Simulation summary

* half-Heusler TiIrAs, +1% biaxial strain in the (001) plane: r2SCAN D_calc 10.08 g/cm^3, average distance from each atom to its closest neighbor 2.564 Å, minimum first-shell distance around As 2.564 Å, maximum distance from As to its first-shell neighbors 2.564 Å, relative change in the (001) interplanar spacing -1.155 %
* rhombohedral Si3 Sn2 (R3m): r2SCAN D_calc 4.148 g/cm^3, average distance from each atom to its closest neighbor 2.514 Å, cell parameter a 4.173 Å, c 51.22 Å, average distance from the Sn site to its 4 nearest neighbors 2.582 Å
* cubic O6 Ra2 Ti1 Zr1 (Fm-3m): r2SCAN D_calc 8.023 g/cm^3, average distance from each atom to its closest neighbor 2.207 Å, cell parameter a 8.286 Å, mean interatomic distance between titanium and its 6 nearest neighbouring atoms 2.011 Å, mean interatomic distance between zirconium and its 6 nearest neighbouring atoms 2.132 Å
* orthorhombic SiSe2 (silicon diselenide) (Ibam): HSE06+D3 D_calc 3.437 g/cm^3, average distance from each atom to its closest neighbor 2.275 Å, cell parameter a 5.889 Å, unit-cell edge length b 10.43 Å, c 5.853 Å, average distance from the Se site to its 2 nearest neighbors 2.275 Å; vs measured: density 3.65 g/cm³, a = 5.998, b = 9.669, c = 5.851 Å (diffraction, on the paper's own axes)